DFT results

A15 V3Si in Pm-3n by r²SCAN -> lattice parameter along the a axis 4.678 angstrom, ρ 5.870 g/cm³, average nearest-neighbor distance 2.408 angstrom, distance from vanadium to the closest atom in its first coordination shell 2.339 angstrom, longest V–X distance (X = first-shell neighbor) 2.864 angstrom [experimental value: a = 4.732 Å (diffraction), density 5.74 g/cm³ (specific gravity)]
B2 N1 P1 in P3m1, #156, under 1.5 GPa by r²SCAN -> lattice parameter along the a axis 2.883 angstrom, lattice constant c 4.848 angstrom, ρ 3.168 g/cm³, average nearest-neighbor distance 1.693 angstrom, distance from nitrogen to the closest atom in its first coordination shell 1.598 angstrom, longest N–X distance (X = first-shell neighbor) 1.737 angstrom